Calculated properties

Task: estimate the PBE+U result for La3Cr5SiO14 (P3).
Answer: mean atomic volume 13.3 Å³/atom

Task: estimate the DFT-PBE result for Mn2GaSi (No. 31) (nonmagnetic calculation).
Answer: mean atomic volume 12.3 Å³/atom

Task: estimate the DFT-PBEsol result for ordered Ge0.5Si0.5P (No. 8) ((010) biaxial strain, ε∥ = +4.5%, ε⊥ = 0).
Answer: mean NN distance 2.399 Å, minimum distance from Si to its nearest neighbors 2.367 Å and longest Si bond length in the first coordination shell 2.481 Å

Task: estimate the B3LYP result for zinc-blende cadmium selenide (uniaxially strained by -1.5% along [001]).
Answer: calculated bandgap energy 1.52 eV
When unstrained CdSe (zincblende, F-43m) is measured, the band gap is 1.7 eV (300 K).

Q: What does DFT (LDA) give for WHfSe2Te2 (No. 187)?
A: The electronic density of states near the Fermi level (within about 0.2 eV) is 0.362 states/eV per atom.

Q: What does PET-OMAD-S (machine-learned potential) give for ScNbCS (No. 160) (uniaxially strained by -0.8% along [0001])?
A: The mean atomic volume is 13.8 Å³/atom.

Q: What does DFT (LDA) give for InGa2As3 (No. 6) (Pm configuration, 50% heteroatomic pairs) (remark: doubtful: it includes the strain energy of another functional's geometry)?
A: The E_f is -0.26 eV atom⁻¹.

Q: What does DFT-r2SCAN give for Ti2Sn3O10 (No. 65)?
A: The calculated bandgap energy is 2.10 eV.

Task: estimate the GW (G₀W₀@PBE) result for layered LiCoO2 (R-3m).
Answer: calculated bandgap energy 1.88 eV

Q: What does DFT-PBE give for WMoN2 (P3m1)?
A: The unit-cell parameter a is 2.861 Å, the lattice parameter c is 11.52 Å, the density is 12.52 g/cm3, the mean NN distance is 2.165 Å, the minimum distance from N to its nearest neighbors is 2.138 Å and the longest N bond length in the first coordination shell is 2.257 Å.

Q: What does EAM (force field) give for WAl5 (No. 182)?
A: The mean atomic volume is 16.9 Å³/atom.

Task: estimate the PET-OMat-S (machine-learned potential) result for LaPb3 (No. 221).
Answer: G_Hill 17.79 GPa, Young's modulus (Voigt–Reuss–Hill average) 47.06 GPa, elastic modulus C11 64.54 GPa, elastic modulus C12 34.15 GPa and elastic modulus C44 19.76 GPa

Task: estimate the SevenNet-0 (machine-learned potential) result for Mn2Fe2CoNi3 (No. 99).
Answer: mean atomic volume 10.9 Å³/atom

Q: What does RPBE give for α-nickel(II) sulfide (No. 194) (biaxially strained by +2% in the (0001) plane)?
A: The calculated bandgap energy is 0.00 eV.
When unstrained NiS (hexagonal NiAs-type, low-temperature phase, P63/mmc) is measured, the band gap is 0.15 eV (single crystal, optical reflectivity).

Task: estimate the DFT-PBEsol result for AgIr3Ni2 (No. 156).
Answer: electronic density of states near the Fermi level (within about 0.2 eV) 1.309 states/eV per atom, spin polarisation in the vicinity of the Fermi level -13.61 % and maximum local spin moment 0.686 Bohr magnetons

Q: What does MACE-MPA-0 (machine-learned potential) give for TiOHCl (No. 25) (biaxially strained by +0.8% in the (001) plane)?
A: The strain energy per atom is 0.608 meV atom⁻¹ and the average of the two in-plane principal stresses (tension taken as positive) is 0.923 GPa.

Q: What does PET-OMat-S (machine-learned potential) give for ordered Ge0.75Si0.25 (No. 160) (biaxially strained by -1.5% in the (0001) plane)?
A: The strain energy per atom is 5.236 meV atom⁻¹ and the average of the two in-plane principal stresses (tension taken as positive) is -2.525 GPa.

Task: estimate the HSE06+D3(BJ) result for Zn6S5Se (No. 115).
Answer: calculated bandgap energy 3.17 eV

Q: What does DFT-PBEsol give for ZrTaSi2 (Pm)?
A: The density is 8.479 g/cm3, the mean NN distance is 2.533 Å, the unit-cell parameter a is 5.129 Å, the length of lattice vector b is 3.757 Å, the lattice parameter c is 13.35 Å and the β (conventional cell) is 90.70 deg.

Task: estimate the TPSS result for Al8As7Sb (Pm) (-1.2% uniaxial strain along [010]).
Answer: harmonic mean of the directional hole effective masses 0.317 mₑ

Q: What does GFN1-xTB (tight binding) give for 21R-silicon carbide ((11-20) biaxial strain, ε∥ = +1.5%, ε⊥ = 0)?
A: The me* is 0.59 mₑ.
Experiment gives unstrained SiC (α, wurtzite, P63mc) an electron mass of 0.6 m_e.

Task: estimate the HSE06@PBE result for ordered Cd0.5Zn0.5F2 (No. 65).
Answer: calculated bandgap energy 5.35 eV

Q: What does DFT (LDA) give for ordered Cd0.5Hg0.5S0.5Se0.5 (No. 160)?
A: The mean atomic volume is 25.6 Å³/atom.

Q: What does DFT-PBE give for Cs3NbO8 (No. 121)?
A: The incompressibility is 24 GPa.

Q: What does HSE06@PBE give for a sheet of InGaTe2?
A: The ionisation energy is 5.71 eV.

Q: What does DFT-PBE give for BiCuSeO (No. 129) (uniaxial ε_[100] = +1.6%, ε⊥ = 0)?
A: The strain energy per atom is 1.214 meV atom⁻¹.

Q: What does PBE0 give for Cs2AgBiCl6 (Fm-3m) (on the lattice of Cs2AgInCl6)?
A: The calculated Eg^dir is 4.591 eV.

Q: What does PBE+U give for Ba2Sr2Ni3F14 (No. 189)?
A: The unit-cell parameter a is 6.963 Å and the lattice parameter c is 7.370 Å.

Q: What does DFT-PBEsol give for LaYAl2O6 (No. 155) (remark: doubtful: it includes the strain energy of another functional's geometry)?
A: The E_f is -3.37 eV atom⁻¹.

Q: What does PBE+D3(BJ) give for InGaO2 (P-6m2)?
A: The softest optical mode frequency at q = 0 (negative if unstable) is 47.03 cm⁻¹.

Task: estimate the PBE+D3 result for ordered In0.4Ga0.4Al0.2N (No. 44).
Answer: calculated bandgap energy 0.70 eV

Q: What does r2SCAN+rVV10 give for TlSbO3 (No. 148) (constrained to the KSbO3 lattice) (remark: doubtful)?
A: The harmonic mean of the directional hole effective masses is 2.269 mₑ.